DFT results

crystal  symmetry  case  theory  remark  result  expt.
hexagonal ReB2  P63/mmc  -  r²SCAN0  -  bulk modulus 380 GPa  bulk modulus 334 GPa
I5LaO16V  P21/c  -  HSEsol  -  formation energy -0.99 eV/atom  -
monoclinic tungstia  P21/c  on the r2SCAN structure  r²SCAN0  -  calculated band gap 3.91 eV  band gap 2.8 eV (approximate)
diamond-cubic Ge  Fd-3m  -  BLYP  without LO-TO splitting  highest zone-center phonon 248 cm-1  highest zone-centre phonon 301 cm⁻¹ (diamond type, Raman scattering)
cubic ruthenium diselenide  -  -  revTPSS  -  lattice constant a 5.943 Å  a = 5.933 Å (pyrite)
Ru2Si3  Pbcn  -  r²SCAN+rVV10  -  volume 13.7 Å³/atom  volume 13.45 Å³/atom (diffraction)
C15 Laves phase CeIr2  -  -  r²SCAN+D3  -  volume 17.9 Å³/atom  -
tetragonal AuCl3Cs perovskite  -  -  BEEF-vdW  -  volume 34.2 Å³/atom  volume 30.49 Å³/atom (diffraction)
Nb2AlC MAX phase  P63/mmc  -  optB88-vdW  -  longitudinal speed of sound 7.15 km/s; transverse speed of sound 4.21 km/s; Debye temperature 565 K  longitudinal speed of sound 7165 m/s (211 MAX phase), transverse speed of sound 4.306 km/s (polycrystal, ultrasonic speeds of sound), Debye temperature 577 K (211 MAX phase, from elastic constants)
A15 trimolybdenum silicide  Pm-3n  -  revTPSS  -  volume 14.4 Å³/atom  volume 14.58 Å³/atom (diffraction)
magnetoplumbite (lead hexaferrite)  -  -  HSEsol  -  volume 10.5 Å³/atom  volume 10.44 Å³/atom (diffraction)
CeMoO4Cl  Pc  -  revPBE  -  magnetic moment 0.14 μB/atom  -
modified-fluorite ruthenia  -  -  DFT-LDA  -  bulk modulus 339 GPa  bulk modulus 399 GPa (cubic Pa-3)
Ba2GaTe5Y  Cmc21  -  r²SCANh  -  calculated least direct gap 1.25 eV  band gap 1.08 eV (powder, diffuse reflectance)
grossular (Al2Ca3O12Si3)  -  -  B3LYP  -  calculated band gap 7.28 eV  -
B1 sodium fluoride  -  -  HSE06 hybrid DFT  -  calculated least direct gap 8.42 eV  band gap 11.5 eV